Calculated properties

1. Sc2O [P63mc], same cell size and shape as Sc2N: BEEF-vdW electronic density of states near the Fermi level (within about 0.2 eV) 0.998 states/eV per atom
2. LuInRb2S4 [P2/m]: r2SCAN meta-GGA computed energy gap 1.96 eV
3. V3ZrC4 [Pm-3m], same cell size and shape as TaV3C4: HSE06 hybrid DFT (remark: without LO-TO splitting) ω_max(Γ) 870 cm-1
4. K2ThSnS4 [P2/m]: MGGAC CBM effective mass 0.96 m0
5. In2S2Se [Cc]: PET-OMat-S (machine-learned potential) (remark: without LO-TO splitting) ω_max(Γ) 335 cm-1
6. Y2CN2O2 [P63/mmc], [0001] axis strained uniaxially by +0.75%: HSE06 hybrid DFT computed energy gap 5.14 eV
7. CrZr2N [R-3m]: DFT (PBEsol) polycrystalline longitudinal elastic wave velocity vl 5.605 km/s, vt (polycrystal) 2.996 km/s, ΘD (elastic) 404.4 K
8. Ga2Si4O11 [P-1]: HSE06+D3(BJ) ΔHf -2.59 eV/atom
9. ordered Ta0.25Nb0.75VAl [Pmm2], -0.5% biaxial strain parallel to (001): r2SCAN meta-GGA unit cell dimension a 4.909 Å, b 5.105 Å, unit-cell parameter c 7.387 Å, crystal density 6.920 g/cm^3, ⟨dNN⟩ 2.639 Å, d_min(Al–first shell) 2.549 Å
10. trirutile-type Bi2MgO6, -0.5% biaxial strain parallel to (001): HSE06 hybrid DFT computed energy gap 1.23 eV [lab value: unstrained Bi2MgO6 (trirutile, P42/mnm): band gap 1.66 eV (powder, UV-Vis diffuse reflectance)]
11. HfO2 [Pca21], at 5 GPa: WC computed energy gap 4.37 eV [lab value: HfO2 (monoclinic, P21/c) at ambient pressure: band gap 5.7 eV]
12. In2SbSe [P4/mmm]: WC electronic density of states near the Fermi level (within about 0.2 eV) 0.330 states/eV per atom
13. CaAgCuSi2 [I-4m2], at 1.5 GPa: DFT-LDA mean atomic volume 16.5 A^3/atom
14. InPdTiMg [P4mm]: LAK electronic density of states near the Fermi level (within about 0.2 eV) 0.690 states/eV per atom
15. Tl2SiCl6 [Fm-3m]: N12 bulk modulus K 11 GPa
16. ordered Mo0.5W0.5Pt5 [C2/m]: PET-OMAD-S (machine-learned potential) bulk modulus K 266 GPa
17. Cs2SbO3F [I4mm]: r2SCAN+D3(BJ) (remark: doubtful: it includes the strain energy of another functional's geometry) ΔHf -1.98 eV/atom
18. Zn3S2Te [Imm2]: evGW@r2SCAN computed energy gap 2.83 eV
19. infinite-layer FeCaO2 [P4/mmm]: HSE06 hybrid DFT ΔHf -2.22 eV/atom
20. Ga2BAlN3As [Pm]: SCAN CBM effective mass 0.22 m0
21. SnIn2S [I-42d]: DFT (PBEsol) lowest Γ-point phonon frequency excluding acoustic modes (imaginary reported as negative) 36.73 cm-1, lattice thermal conductivity at room temperature, averaged over x, y and z 3.458 W m-1 K-1, lattice thermal conductivity perpendicular to the c axis at room temperature 3.544 W m-1 K-1, κL along the c axis at room temperature 3.285 W m-1 K-1, isotropic average of the lattice thermal conductivity tensor at room temperature in the absence of isotopic disorder 3.482 W m-1 K-1
22. Sn2OFBr [Cmme]: mBEEF ΔHf -1.49 eV/atom
23. As2SeSBr2 [Pm]: HSE03 (remark: doubtful: it includes the strain energy of another functional's geometry) ΔH_mix relative to AsSeBr (P21/m) and AsSBr (P21/m) 3.362 meV/atom
24. La2Rh3Ge [R-3m]: vdW-DF-cx (remark: doubtful: it includes the strain energy of another functional's geometry) ΔHf -0.84 eV/atom